cubic dirubidium telluride / GGA-PBEsol / shear modulus (Hill average): 5.69 GPa / Young's modulus (Hill average): 14.87 GPa / elastic constant C11: 21.11 GPa / elastic constant C12: 8.60 GPa / elastic constant C44: 5.35 GPa
rock-salt lanthanum monoarsenide / r²SCAN / longitudinal speed of sound in a polycrystal: 4.641 km/s / transverse speed of sound in a polycrystal: 2.714 km/s / elastic Debye temperature: 288.9 K
bcc vanadium metal, -0.75% biaxial strain in the (110) plane / GGA-PBE / density of states within about 0.2 eV of the Fermi level: 1.789 states/eV per atom / mean Fermi velocity: 3.902 10⁵ m/s / Drude plasma energy (mean over directions): 8.130 eV / resistivity times mean free path, ρλ (mean over directions): 3.443 10⁻¹⁶ Ω m² / energy relative to the unstrained cell: 0.901 meV/atom / mean in-plane stress, positive in tension: -1.296 GPa [experiment: unstrained V (Im-3m): plasma energy = 5.29 eV (from infrared Drude fit, optical)]
B3 aluminium arsenide, -2.4% biaxial strain in the (110) plane, other dimensions held / GGA-PBEsol / computed band gap: 1.08 eV [experiment: unstrained AlAs (F-43m): band gap = 2.16 eV]
tetragonal HfTiC2 (P4/mmm) / GGA-PBEsol / elastic Debye temperature: 655.7 K
tetragonal Pt2Ti2GeSi (P-4m2), +6.75% shear strain between [001] and [110] / GW (G0W0@PBEsol) / computed band gap: 0.95 eV
B2 AlIr / PW91 / mean Fermi velocity: 4.341 10⁵ m/s / Drude plasma energy (mean over directions): 4.413 eV / resistivity times mean free path, ρλ (mean over directions): 22.57 10⁻¹⁶ Ω m²
orthorhombic BaCl2 (Pnma) / HSE06@PBE / computed band gap: 6.33 eV
tetragonal ZnCdS2 (P-4m2) / PET-OMAD-S (machine-learned potential) / volume: 21.8 Å³ per atom
delta-titanium(II) hydride (Fm-3m) / GGA-PBEsol / density of states within about 0.2 eV of the Fermi level: 0.563 states/eV per atom / mean Fermi velocity: 1.943 10⁵ m/s
wurtzite aluminium nitride, +2% biaxial strain in the (0001) plane / GGA-PBE / mean electron mass: 0.28 electron masses
tetragonal NbP (niobium monophosphide) (I4_1md), at 6 GPa / LDA / volume: 14.9 Å³ per atom
tetragonal ZrHfBSi (P4/mmm) / MACE-MPA-0 (machine-learned potential) / elastic constant C44: 37.59 GPa / Poisson's ratio (Hill average): 0.279 / longitudinal speed of sound in a polycrystal: 5.629 km/s / transverse speed of sound in a polycrystal: 3.116 km/s / elastic Debye temperature: 403.0 K
Al3Ag (Pm-3m) / GGA-PBEsol / bulk modulus: 91 GPa
NaCl-type barium monoselenide, -0.5% uniaxial strain along [110] / GGA-PBEsol / volume: 35.2 Å³ per atom [experiment: unstrained BaSe (Fm-3m): volume = 35.94 Å³/atom (diffraction)]
orthorhombic WSn3O8 (Immm) / PET-OMAD-S (machine-learned potential) / volume: 12.3 Å³ per atom
zinc-blende boron monophosphide (F-43m), +1.5% biaxial strain in the (001) plane / GW (G0W0@PBE) / computed smallest direct gap: 4.080 eV [experiment: BP (F-43m): smallest direct gap = 4.25 eV (film, photo- and electroreflectance)]
rhombohedral lanthanum aluminium oxide, at 3 GPa / SCAN / volume: 10.7 Å³ per atom [experiment: LaAlO3 (R-3c) at ambient pressure: volume = 11.05 Å³/atom (diffraction)]
tetragonal Zn2MgSSe2 (I-4m2) / PBE+D4 / volume: 22.9 Å³ per atom
cubic Cu3Nb (Pm-3m) / GGA-PBEsol / density: 8.776 g/cm³ / mean distance to the nearest neighbour: 2.667 Å / lattice constant a: 3.772 Å / mean distance from the Cu site to its 12 nearest neighbours: 2.667 Å
LiBeSb (P4/nmm) / AM05 (remark: doubtful) / mean electron mass: 0.30 electron masses
breithauptite (nickel monoantimonide) / GGA-PBEsol / lowest optical phonon at the zone centre (negative if imaginary): 133.3 cm⁻¹ / resistivity from phonons at 300 K (in the basal plane): 8.214 μΩ cm / resistivity from phonons at 300 K (along c): 10.56 μΩ cm / electron-phonon coupling constant λ: 0.293 / electrons' mean free path at 300 K: 11.88 nm
B2 ZnY, +3% uniaxial strain along [001] / LDA / density of states within about 0.2 eV of the Fermi level: 1.158 states/eV per atom / mean Fermi velocity: 2.764 10⁵ m/s / energy relative to the unstrained cell: 2.734 meV/atom / uniaxial stress, positive in tension: 1.653 GPa
tetragonal IrLaSi3 (I4mm) / GGA-PBE / energy of formation: -0.84 eV per atom
δ-tungsten monocarbide / GGA-PBEsol / volume: 10.3 Å³ per atom [experiment: volume = 10.38 Å³/atom (diffraction)]
rutile-type iridium(IV) oxide, at 6 GPa / r²SCAN / volume: 10.4 Å³ per atom [experiment: IrO2 (P42/mnm) at ambient pressure: volume = 10.68 Å³/atom (diffraction)]
rhombohedral CaCN2 (calcium carbodiimide) (R-3m), +1.6% biaxial strain in the (0001) plane / PET-OMAD-S (machine-learned potential) / energy relative to the unstrained cell: 2.408 meV/atom / mean in-plane stress, positive in tension: 1.646 GPa
rhombohedral Ca2NCl (calcium nitride chloride) (R-3m) / GGA-PBEsol (remark: without LO-TO splitting) / top optical phonon: 432 cm⁻¹
Pb2SnS2Se (I4/mmm), -0.75% biaxial strain in the (001) plane / GGA-PBEsol / lowest optical phonon at the zone centre (negative if imaginary): 36.89 cm⁻¹
tetragonal Al2CuRh (P4/mmm) / GGA-PBE / volume: 13.6 Å³ per atom
O3-lithium cobalt dioxide, -3% biaxial strain in the (10-10) plane, other dimensions held / GGA-PBEsol / mean distance to the nearest neighbour: 1.914 Å / shortest distance from Co to its first shell of neighbours: 1.883 Å / longest distance from Co to its first shell of neighbours: 1.898 Å
rhombohedral Ga3Sr3SiGe2H3 (R3) / PET-OMAD-S (machine-learned potential) / bulk modulus: 50 GPa